Q: What does r2SCAN give for trigonal Cu₂Al₇ (P3̄1m) (keeping the Ag₂Al₇ lattice)?
A: The mean nearest-neighbour (NN) spacing is 2.746 Å and the avg. NN distance at the Cu site (12 neighbors) is 2.816 Å.

In experiments on NaTaF6 (Fm-3m), the bulk modulus is 14.47 GPa (high-pressure powder diffraction).
Task: estimate the HSE06 result for cubic NaTaF₆ (Fm3̄m).
Answer: bulk modulus B 24 GPa

Q: What does RPA@r2SCAN give for Rb3ClBr2 (P-3m1)?
A: The heat of formation is -2.14 eV/atom.

Q: What does r2SCAN give for rhombohedral MnFe₂Ni (R3̄m)?
A: The calculated band gap is 0.00 eV.